[MACE-MPA-0 (machine-learned potential)] CdLa2MnO6 in R3, R3 order with 57% unlike pairs: V/N = 13.9 Å3/atom
[r²SCAN+SOC] Y4Li4Se3STe4 in Pm (remark: doubtful): electron effective mass = 1.01 m_e
[EAM (force field)] Co2Pt3Ni3 in Pm: V/N = 12.2 Å3/atom
[HSE06+D3(BJ)] SnI2O3S2 in P3121: calculated bandgap = 1.80 eV
[r2SCAN] Ga3Co4Ge in No. 146: density of states within about 0.2 eV of the Fermi energy = 0.689 states/eV per atom, spin polarization near the Fermi level = -65.52 %, largest local spin magnetic moment μ_spin = 0.986 Bohr magnetons
[LAK] InNb3 in No. 223, +1.5% uniaxial strain along [110]: calculated bandgap = 0.00 eV [expt.: unstrained InNb3 (Pm-3n): band gap 0 eV (a metal, no gap)]
[PBEsol] MoIr2Co in Cmcm, +1.5% biaxial strain in the (001) plane: V/N = 13.5 Å3/atom
[PBEsol] AuAgCo4Y6 in No. 139: V/N = 19.4 Å3/atom
[PBEsol+SOC] Al2CoIr2MnZr2 in No. 115: density of states within about 0.2 eV of the Fermi energy = 0.504 states/eV per atom, largest local spin magnetic moment μ_spin = 0.002 Bohr magnetons
[r2SCAN] Cu2MnSiS3Se in Cm, on the lattice of Cu2CdSiS3Se: bulk elastic modulus = 65 GPa
[MS2] α-carbon tetrafluoride in No. 15: calculated direct gap E_g,dir = 10.03 eV
[PBEsol+SOC] CoIr2Fe in No. 59, +2% biaxial strain in the (001) plane: density of states within about 0.2 eV of the Fermi energy = 1.257 states/eV per atom, largest local spin magnetic moment μ_spin = 2.073 Bohr magnetons, maximum on-site orbital magnetic moment (absolute value) = 0.097 Bohr magnetons
[PBEsol] Al2Co3Mn in No. 164, +3% uniaxial strain along [0001]: unit-cell parameter a = 3.959 angstrom, length of lattice vector c = 10.06 angstrom, density = 6.947 g/cm³, nearest-neighbor distance averaged over all atoms = 2.432 angstrom, shortest Co–X distance (X in the first shell) = 2.428 angstrom, largest Co–ligand distance in the first coordination shell = 2.558 angstrom
[PET-OMat-S (machine-learned potential)] Nb3Ru4Ti in I4/mmm: enthalpy of formation = -0.31 eV per atom
[SevenNet-l3i5 (machine-learned potential)] Co3Fe in No. 59: V/N = 10.7 Å3/atom
[vdW-DF-cx] Sn2MnTe4 in R-3m (remark: doubtful: it includes the strain energy of another functional's geometry): enthalpy of formation = -0.19 eV per atom
[PBEsol] SrOsFeSe6 in P-31m (remark: not the ground state): density of states within about 0.4 eV of the Fermi energy = 0.613 states/eV per atom, spin polarization near the Fermi level = 2.18 %
[r2SCAN] Mg3HgS3Se in Amm2: calculated bandgap = 1.90 eV
[PBEsol] In4GaAsSb4 in No. 160: enthalpy of formation = -0.06 eV per atom
[PET-OMat-S (machine-learned potential)] V2Ti4Ge5 in No. 72: enthalpy of formation = -0.61 eV per atom
[r2SCAN] Al2GaN3 in No. 44 (remark: doubtful): direction-averaged hole mass m_h (harmonic mean) = 0.605 m_e
[rVV10] Hf2SnV2Te10 in P-3m1: net magnetization = 0.18 Bohr magnetons per atom
[PBEsol] Gd2S3-type yttrium oxide, -3% uniaxial strain along [010]: V/N = 12.4 Å3/atom [expt.: unstrained Y2O3 (Ia-3): volume 14.91 Å³/atom (diffraction)]
[r2SCAN] Ti2Ru in P-3m1: calculated bandgap = 0.00 eV